Calculated properties

r2SCAN run on Ni₂B (332) (No. 140), ISPIN = 1 finished: work function = 5.06 eV
r2SCAN run on La₄ON₃ (No. 65) finished: volume = 18.2 Å³/atom
r2SCAN+rVV10 run on K₃GdI₃Cl₃ (No. 146) finished: volume = 38.6 Å³/atom
r2SCAN run on Ba₄Hf₃O₁₀ (No. 139), neutral O vacancy defect (Vac_O) finished: change of the net moment by a vacancy = 0.00 μB
r2SCAN run on ZrRhAs (No. 216) finished: formation energy = -1.16 eV/atom
r2SCAN run on CaLaCrMoO₆ (No. 7) finished: formation energy = -2.87 eV/atom
HSE06 run on Zn₈PtSc₁₅O₃₂ (No. 12) (remark: the magnetic order is undecided) finished: largest atomic moment = 0.50 μB, magnetisation = 0.02 T
B3LYP run on ordered Ba₀.₉Ca₀.₁WO₄ (No. 82), ISPIN = 1 finished: calculated band gap = 6.55 eV
r2SCAN+U run on Cu8Mn7FeO16 (P-1) finished: bulk modulus = 134 GPa
r2SCAN+rVV10 run on LiTaTeO₆ (101̄0) (No. 146) finished: surface energy = 1.65 J/m2
HSE06 run on ZrSe₂S (No. 11) finished: calculated least direct gap = 1.12 eV, calculated band gap with spin-orbit coupling = 0.98 eV
HSE06 run on Cu₂GaBSe₄ (No. 82) finished: complexity factor of the holes in HSE06 = 1.2, hole mass in HSE06, in the lightest direction = 0.55 mₑ, hole mass in HSE06, in the heaviest direction = 0.76 mₑ, least vertical distance from the holes' band to the next, near its edge, in HSE06 = 0.05 eV, assured complexity factor of the holes in HSE06 = 1.2, assured density-of-states mass of the holes in HSE06 = 0.75 mₑ
r2SCAN run on Zr₂ON₂ (No. 12) finished: density = 6.18 g/cm³, energy above competing phases = 59 meV/atom, cohesive energy = 7.09 eV/atom
r2SCAN run on Ca2ScTaO6 (P21/c) finished: volume = 12.2 Å³/atom
HSEsol run on VZn₈Si₇Sb₁₆ (No. 82), ISPIN = 1 finished: calculated band gap = 0.00 eV
OFR2 run on B2 MnZn (No. 221) finished: volume = 13.8 Å³/atom [lab value: volume 14.47 Å³/atom (diffraction)]
r2SCAN, against HSE06's band edges run on Y3Ga5O12 (Ia-3d), interstitial H finished: defect's donor level, below the conduction-band bottom = 0.99 eV, defect's deepest level, from the nearer band edge = 0.99 eV, defect's acceptor level, above the valence-band top = 4.36 eV, formation energy of interstitial H⁺ at the valence-band top, from H2 gas = -2.06 eV
r2SCAN run on Mn₂ZnN (001) (No. 63) (remark: on (001), next to Mn and Zn) finished: energy of H2's fragments side by side in r2SCAN = -0.62 eV
r2SCAN+rVV10 run on MoRuP (No. 62), ISPIN = 1 finished: density = 9.45 g/cm³, cohesive energy = 5.98 eV/atom, states at Fermi level = 0.777 per eV per atom
r2SCAN run on Zr₆O (No. 163) finished: density = 6.54 g/cm³, energy above competing phases = -4 meV/atom, cohesive energy = 6.16 eV/atom, states at Fermi level = 0.43 per eV per atom
HSE06 run on SrNb₂O₄ (No. 57) finished: calculated least direct gap = 2.20 eV, density = 6.05 g/cm³, energy above competing phases = -49 meV/atom
r2SCAN+rVV10 run on 2H-MoS₂ (No. 194) finished: shear modulus = 33 GPa, Young's modulus = 83 GPa [lab value: Young's modulus 330 GPa (suspended thin sheets, average)]
r2SCAN+rVV10 run on Li₂C₂N₈·2H₂O (101) (No. 2) finished: semilocal electron affinity = 2.70 eV, semilocal ionisation energy = 7.32 eV
r2SCAN run on TlAu₃₁S₁₆ (011̄2) (No. 166) finished: surface energy = 0.38 J/m2